DFT results

TiW2B4 (P42/mmc) by DFT-r2SCAN -> volume per atom 9.5 Å3/atom
chalcopyrite silver indium telluride by r2SCAN+rVV10 -> volume per atom 33.5 Å3/atom [experimental value: volume 33.02 Å³/atom (diffraction)]
Sr$_6$Mg$_7$H$_{26}$ (C2/m) by DFT-r2SCAN -> volume per atom 11.8 Å3/atom
Pb4PtTi3O12 (I4mm) by DFT-r2SCAN -> volume per atom 12.7 Å3/atom
rhombohedral BaCaO₂ (R-3m, rhombohedral) by DFT-r2SCAN -> volume per atom 17.3 Å3/atom
RbPa$_2$As$_3$ (P$\bar{3}$m1) by DFT-PBE -> volume per atom 29.0 Å3/atom
rubidium tetrafluoroaluminate (P4/mbm) by DFT-r2SCAN -> volume per atom 13.7 Å3/atom [experimental value: volume 13.74 Å³/atom (diffraction)]
ThReSi (P4/nmm) by DFT-PBE -> volume per atom 21.0 Å3/atom